r2SCAN+U+rVV10 run on orthorhombic Mn2Sr2O5 (space group #55) finished: highest magnetic moment on any atom = 3.17 μ_B, magnetization = 0.00 T, energy change from FM to the most stable non-FM ordering = -52 meV per magnetic atom; vs expt.: ordered moment = 3.44 μB (for Mn, at 20 K, by neutron diffraction, on a powder)
r2SCAN+rVV10 run on monoclinic In7PdAg8Te8Se8 (space group #5) (remark: the magnetic order is undecided) finished: highest magnetic moment on any atom = 0.14 μ_B, magnetization = 0.00 T, energy change from FM to the most stable non-FM ordering = -3 meV per magnetic atom
r2SCAN run on tetragonal Al6Ru3Mn2 (space group #139) finished: highest magnetic moment on any atom = 3.10 μ_B, magnetization = 0.00 T, abs(P(EF)) = 0.00 %, energy change from FM to the most stable non-FM ordering = -60 meV per magnetic atom
r2SCAN+U run on orthorhombic GdNiO3 (gadolinium nickelate) (space group #62) (remark: the magnetic order is undecided) finished: highest magnetic moment on any atom = 6.86 μ_B, magnetization = 1.72 T, energy change from FM to the most stable non-FM ordering = 1 meV per magnetic atom; vs expt.: saturation moment per atom = 1.5 μB (powder, in a saturating field, 2 K, magnetization to 14 T)
r2SCAN run on monoclinic AgMn8Sr8Na7H48 (space group #8) (remark: the magnetic order is undecided) finished: highest magnetic moment on any atom = 1.54 μ_B, magnetization = 0.23 T, energy change from FM to the most stable non-FM ordering = 1 meV per magnetic atom
r2SCAN+U run on orthorhombic W12VIn11O48 (space group #65) (remark: the magnetic order is undecided) finished: highest magnetic moment on any atom = 1.58 μ_B, magnetization = 0.19 T, energy change from FM to the most stable non-FM ordering = 0.0 meV per magnetic atom
r2SCAN run on hexagonal TlSc3 (space group #194) finished: highest magnetic moment on any atom = 0.48 μ_B, magnetization = 0.24 T, abs(P(EF)) = 87 %, energy change from FM to the most stable non-FM ordering = 15 meV per magnetic atom
r2SCAN run on triclinic Ti5O8 (space group #1) (remark: the magnetic order is undecided) finished: highest magnetic moment on any atom = 0.08 μ_B, magnetization = 0.01 T, abs(P(EF)) = 1 %, energy change from FM to the most stable non-FM ordering = 0.0 meV per magnetic atom
r2SCAN run on Sr32HfV7N32 (space group P1) (remark: the magnetic order is undecided) finished: highest magnetic moment on any atom = 0.03 μ_B, magnetization = 0.01 T
r2SCAN run on Zn7Au(O2)8 (space group P-1) finished: highest magnetic moment on any atom = 0.46 μ_B, magnetization = 0.00 T, energy change from FM to the most stable non-FM ordering = -2 meV per magnetic atom
r2SCAN run on Hf2IrN2 (space group I4/mmm) finished: highest magnetic moment on any atom = 1.13 μ_B, magnetization = 0.00 T, abs(P(EF)) = 0.00 %, energy change from FM to the most stable non-FM ordering = -4 meV per magnetic atom
r2SCAN+U+rVV10 run on CuGeO3 (space group P-1) finished: highest magnetic moment on any atom = 0.72 μ_B, magnetization = 0.00 T, energy change from FM to the most stable non-FM ordering = -5 meV per magnetic atom